Computed values

hexagonal In9Co2K in P6/mmm by r2SCAN meta-GGA -> average volume per atom 23.5 Å3/atom [experimental value: volume 23.63 Å³/atom (293 K, diffraction)]
L10 FeNi, at 1.5 GPa by DFT (PBE) -> density of states N(E) averaged over approximately EF ± 0.2 eV 0.629 states/eV per atom, average vF 4.611 10⁵ m/s, degree of spin polarisation around EF -43.29 %, maximum spin magnetic moment on a single atom 2.638 Bohr magnetons [experimental value: Fe0.5Ni0.5 (alloy, Fm-3m) at ambient pressure: ordered moment 2.6 μB (for Fe, neutron diffraction and magnetometry)]